MgRuGe2O6 [C2/m], on the lattice of MgRuPb2O6 by LDA -> total magnetic moment per atom 0.00 μB/atom
rhombohedral Zr<sub>2</sub>FeAl<sub>3</sub> [R-3m] by r²SCAN -> total magnetic moment per atom 0.28 μB/atom
MnCuN [P4/nmm], at 12 GPa by PBEsol -> total magnetic moment per atom 0.89 μB/atom
MnGa4 [Im-3m], at 8 GPa by r²SCAN -> total magnetic moment per atom 0.00 μB/atom
cubic NaMoTl<sub>2</sub>F<sub>6</sub> [Fm-3m], (111)-plane biaxial strain: +2% by HSE06 -> total magnetic moment per atom 0.30 μB/atom
orthorhombic Hf<sub>2</sub>CrN [Immm] by LDA -> total magnetic moment per atom 0.00 μB/atom
rhombohedral lanthanum ferrite by LDA -> total magnetic moment per atom 0.49 μB/atom [expt.: LaFeO3 (orthorhombic perovskite, Pnma): saturation moment per atom 0.0088 μB (single crystal, in a saturating field, weak ferromagnetic moment of canted antiferromagnet, bulk)]
orthorhombic VPd<sub>5</sub> [Cmmm] by PBEsol+SOC -> total magnetic moment per atom 0.13 μB/atom
tetragonal La<sub>2</sub>Cr<sub>2</sub>O<sub>3</sub>S<sub>2</sub> [I4/mmm] by PBEsol+U (remark: not the ground state) -> total magnetic moment per atom 0.89 μB/atom
tetragonal manganese diantimonide (MnSb<sub>2</sub>) [I4/mcm] by MS-B86bl -> total magnetic moment per atom 1.06 μB/atom
L12 FePt<sub>3</sub> [Pm-3m], uniaxial strain ε = +3% along [110] by r²SCAN (remark: not the ground state) -> total magnetic moment per atom 1.18 μB/atom [expt.: unstrained Fe0.25Pt0.75 (alloy, Fm-3m): saturation moment per atom 0.94 μB (4.2 K, magnetization)]
tetragonal VRuPt<sub>2</sub> [P4/mmm] by PBEsol -> total magnetic moment per atom 0.06 μB/atom
cubic MnPd<sub>2</sub>Pb [Fm-3m] by TM -> total magnetic moment per atom 1.06 μB/atom
tetragonal HfCo<sub>2</sub>Al [I4/mmm] by PBEsol+SOC -> total magnetic moment per atom 0.24 μB/atom [expt.: HfCo2Al (Heusler): saturation moment per atom 0.205 μB]
cubic Ba<sub>2</sub>MnTeO<sub>6</sub> [Fm-3m], +1.5% biaxial strain in (001), no Poisson relaxation by PBE0 (remark: not the ground state) -> total magnetic moment per atom 0.50 μB/atom
monoclinic WV<sub>2</sub>S<sub>5</sub>Te [Cm] by HISS -> total magnetic moment per atom 0.22 μB/atom
ScFe [Pm-3m] by LDA -> total magnetic moment per atom 0.25 μB/atom
orthorhombic Co<sub>2</sub>AlSi [Immm] by LDA -> total magnetic moment per atom 0.22 μB/atom
rhombohedral cesium hexafluoroosmate(V) (CsOsF<sub>6</sub>) [R-3], uniaxial strain ε = -3% along [1-100] by LDA -> total magnetic moment per atom 0.38 μB/atom
tetragonal LuScTi<sub>4</sub>Co<sub>6</sub> [I4/mmm], under 2.5 GPa pressure by rVV10 -> total magnetic moment per atom 0.33 μB/atom
FeNi3B2 [Fmm2] by PBEsol (remark: not the ground state) -> total magnetic moment per atom 0.30 μB/atom
cubic CoV [Pm-3m] by LDA -> total magnetic moment per atom 0.82 μB/atom
orthorhombic manganese(II) oxide (MnO) [Cmc2<sub>1</sub>], (001)-plane biaxial strain: -1% by r2SCAN0 -> total magnetic moment per atom 0.00 μB/atom
Mo3Rh2Co [P-6m2], at 2 GPa by SCAN -> total magnetic moment per atom 0.17 μB/atom
Mn4Ru2Al3Ga3 [I4/mmm] by r²SCAN -> total magnetic moment per atom 1.06 μB/atom
trigonal NbMoSe<sub>3</sub>Te [P3m1] by rSCAN (remark: doubtful: a missing or small moment may come from starting with too little spin, or none) -> total magnetic moment per atom 0.00 μB/atom
cubic CoIn [Pm-3m] by HISS -> total magnetic moment per atom 0.96 μB/atom
WMnMoAl [F-43m], on the lattice of WMnFeAl by LDA -> total magnetic moment per atom 0.00 μB/atom
full-Heusler Co<sub>2</sub>FeAl, -3.6% [001] uniaxial strain, lateral dimensions fixed by r²SCAN -> total magnetic moment per atom 1.25 μB/atom [expt.: unstrained Co2FeAl (Fm-3m): saturation moment per atom 1.35 μB (polycrystal, 4.2 K, SQUID magnetometry)]
tetragonal BaMnGe [P4/nmm] by LDA -> total magnetic moment per atom 1.09 μB/atom
trigonal SrCuO<sub>6</sub>I [P312] by AM05 -> total magnetic moment per atom 0.00 μB/atom
Y3Co2Ga [P4/mmm] by r²SCAN -> total magnetic moment per atom 0.19 μB/atom